Calculated properties

compound & symmetry & system & theory & remark & result & measured \\
\hline
rhombohedral RbCrSe2 & R-3m & spins parallel & SCAN0 & - & largest single-site spin moment (m_max) 3.232 μ_B & - \\
tetragonal Sr2FeAsO6 & I4/m & spins alternating (101) planes & PBEsol & - & largest single-site spin moment (m_max) 3.829 μ_B; median energy of optical excitations 3.615 eV; E − E_FM (reference started ferromagnetic) -104.5 meV per Fe atom & - \\
monoclinic CoGeF4 & C2/c & at 3 GPa & PBEsol & - & largest single-site spin moment (m_max) 2.579 μ_B & - \\
NaNiTl2F6 & I4/mmm & - & PBEsol & - & largest single-site spin moment (m_max) 0.782 μ_B & - \\
tetragonal BaNdV2O5 & P4/mmm & - & MS-B86bl & - & largest single-site spin moment (m_max) 2.857 μ_B & - \\
triclinic ZnCdMnNbO6 & P1 & spins alternating (100) planes & r²SCAN & - & largest single-site spin moment (m_max) 3.379 μ_B; energy relative to the FM-initialized state -1.71 meV per Mn atom & - \\
triclinic C10H22MnN4O16P4 & P-1 & at 2.5 GPa & rev-vdW-DF2+U & - & largest single-site spin moment (m_max) 4.657 μ_B & - \\
rhombohedral Mn2V3AlS8 & R-3m & - & r²SCAN+rVV10 & - & largest single-site spin moment (m_max) 4.207 μ_B & - \\
MnPb4 & Fmmm & +2% biaxial strain in the (001) plane & SOGGA & not the ground state & largest single-site spin moment (m_max) 3.585 μ_B & - \\
monoclinic LiCrO2 & C2/m & - & HSE06 & - & largest single-site spin moment (m_max) 2.816 μ_B & LiCrO2 (R-3m): ordered moment 2.68 μB (for Cr, give or take 0.13) \\
monoclinic OsS2Br12 & C2/m & - & r²SCAN & - & largest single-site spin moment (m_max) 1.297 μ_B & - \\
rhombohedral RbCeTe2 & R-3m & - & M05-2X & - & largest single-site spin moment (m_max) 1.036 μ_B & - \\